Compound & Symmetry & System & Method & Remark & Result & observed \\
\hline
Ir2PtNiSi4 & Pm & neutral Pt vacancy, 32-atom cell & PBE & - & mean outward shift of the defect site's first shell of neighbours -0.066 Å; largest shift of a host atom 0.170 Å & - \\
ordered TaAs0.5P0.5 & Imm2 & Ge(P) defect, substituted fraction x = 1/9 & PBE & doubtful: the average over energy may be far from the value at the Fermi level itself, and can even change the other way & density of states within about 0.4 eV of the Fermi level 0.224 states/eV per atom & - \\
In4CuAg & I422 & - & PBE & - & energy of formation 0.0 eV per atom & - \\
orthorhombic CuSrO2 & - & Li(i) (q = 0) defect, 32-atom host supercell, chemical potentials taken from the elemental phases & SevenNet-0 (machine-learned potential) & - & defect formation energy -1.1 eV & - \\
Al2GaSrSi & P-3m1 & - & r²SCAN & - & density of states within about 0.4 eV of the Fermi level 0.295 states/eV per atom & - \\
ordered Ba0.5Sr0.5RuO3 & Imm2 & - & r²SCAN & - & density of states within about 0.4 eV of the Fermi level 0.292 states/eV per atom; spin polarisation near the Fermi level -73.78 %; largest spin moment on one atom 1.129 μB & - \\
ZnIn2S4 & P63mc & - & PBEsol0 & - & calculated band gap 1.7 eV & band gap 2.29 eV (hexagonal layered, powder, UV-Vis diffuse reflectance) \\
SnGeSi4O12 & C2 & - & SevenNet-l3i5 (machine-learned potential) & - & volume 14 Å³ per atom & - \\
Si6C5Ge & Cm & Ga(Si) defect (site 2 of 6), 16.7% Ga-doped & GFN1-xTB (tight binding) & - & density of states within about 0.4 eV of the Fermi level 0.073 states/eV per atom & - \\
InCuSSe & R3m & - & PBE & without LO-TO splitting & top optical phonon 318 cm⁻¹ & - \\
Co3IrRu & I4mm & - & PBEsol & - & volume 12 Å³ per atom & - \\
CuAgCo2 & Cm & - & PBEsol & - & density of states within about 0.2 eV of the Fermi level 0.898 states/eV per atom; mean Fermi velocity 2.891 10⁵ m/s; spin polarisation near the Fermi level -62.86 %; largest spin moment on one atom 1.655 μB & - \\